When TaWN (space group P3m1) is calculated with r2SCAN meta-GGA, the average volume per atom is 12.8 Å³/atom.
We ran HSE06@PBE on 2H-SiC (space group P6$_3$mc) and found that its calculated direct band gap is 5.081 eV. Experimentally, SiC (cubic, F-43m) has a smallest direct gap of 6.0 eV (300 K).
We ran WC on TiZrC$_2$ (space group I4$_1$/amd) (lattice fixed to that of HfZrC$_2$) and found that its calculated energy gap is 0.00 eV.
We ran DFT-LDA on TiMo$_2$ (space group P$\bar{3}$m1) and found that its incompressibility is 229 GPa.
We ran PET-OMat-S (machine-learned potential) on Pt2Ga3 (space group P-3m1) and found that its average volume per atom is 17.0 Å³/atom. In the lab, it shows a volume of 15.95 Å³/atom (diffraction).
When TiNbMoAl (space group F$\bar{4}$3m) (lattice fixed to that of TiNbMoRu) is calculated with SevenNet-0 (machine-learned potential), the incompressibility is 178 GPa.
When Li (space group Im$\bar{3}$m) ((111)-plane biaxial strain: -1.5%) is calculated with DFT (PBEsol), the unit cell dimension a is 3.411 Å, the density is 0.581 g/cm^3, the average distance from each atom to its closest neighbor is 2.938 Å, the shortest center-to-vertex distance in the Li coordination polyhedron is 2.938 Å, the maximum first-shell Li–neighbour separation r$_{max}$ is 3.002 Å and the relative change in the (111) interplanar spacing is 0.931 %. Measurements on unstrained Li (bc cubic, Im-3m) find a density of 0.534 g/cm³ (293 K). Measurements on unstrained Li (bcc, Im-3m) find a = 3.509 Å (293 K).
We ran AM05 on GaBAs$_2$ (space group R3m) and found that its average volume per atom is 18.0 Å³/atom.
When HfSiC2 (space group P3m1) is calculated with r2SCAN meta-GGA, the m$_h$* (harmonic average over directions) is 1.052 m_e.
We ran PBEsol on HSE06 bands + SOC on Cd2SSe (space group P-4m2) (-1.6% biaxial strain in the (001) plane) and found that its mean mobility of electrons over crystal directions at 300 K is 546.7 cm²/Vs, its average electron mobility in the strained plane at 300 K is 550.5 cm²/Vs, its electron drift mobility at 300 K, perpendicular to the strain plane is 539.1 cm²/Vs, its isotropically averaged hole mobility (T = 300 K) is 54.08 cm²/Vs, its mean in-plane hole mobility at 300 K (plane of strain) is 61.29 cm²/Vs and its hole mobility perpendicular to the strained plane at 300 K is 39.66 cm²/Vs.
When ZnCdTe$_2$ (space group P$\bar{4}$m2) is calculated with PET-OMAD-S (machine-learned potential), the average volume per atom is 31.0 Å³/atom.
We ran DFT (PBEsol) on AlBP2 (space group R3m) and found that its CBM effective mass is 0.33 m_e.